| Crystal | Space group | measured | Theory | Calculated Eg [eV] |
|---|---|---|---|---|
| Ag3O | R-3 | - | r2SCAN meta-GGA | 0.00 |
| Rb3SeS2 | P-62m, no. 189 | - | HSE06 hybrid DFT | 2.12 |
| SrZn2N2 | P-3m1, no. 164 | band gap = 1.6 eV (powder) | HSE06 hybrid DFT | 1.66 |
| Cs2Pd3Se4 | Fmmm | - | r2SCAN+rVV10 | 1.20 |
| RbB2F7 | Cm, no. 8 | - | HSE06 hybrid DFT | 10.37 |
| CsLaS2 | R-3m, no. 166 | - | DD-r2SCANH with spin-orbit coupling | 4.03 |
| SnPBr | P3m1 | - | HSE06 hybrid DFT | 2.29 |
| K2NaCu3P2 | R-3m, no. 166 | - | HSE06 hybrid DFT | 1.77 |
| PbPtS | R3, no. 146 | - | HSE06 hybrid DFT | 0.50 |
| K2BeZnAs2 | Pmmn, no. 59 | - | an optimally tuned hybrid with spin-orbit coupling | 1.85 |
| NaPdPS4 | I4/mcm, no. 140 | - | HSE06 hybrid DFT | 2.25 |
| RbHg2TaF8 | P-31c, no. 163 | - | HSE06 hybrid DFT | 5.91 |
| PbSbO2I | Cmcm | PbSbO2I (alloy, I4/mmm): band gap = 2.48 eV (UV/Vis diffuse reflectance) | HSE06 hybrid DFT | 2.50 |
| Th(CN2)2 | I4/mcm, no. 140 | - | HSE06 hybrid DFT | 2.81 |
| As2O2S | Pmn21, no. 31 | - | HSE06 hybrid DFT | 3.56 |
| RbLuF4 | Cmcm, no. 63 | - | HSE06 hybrid DFT | 8.25 |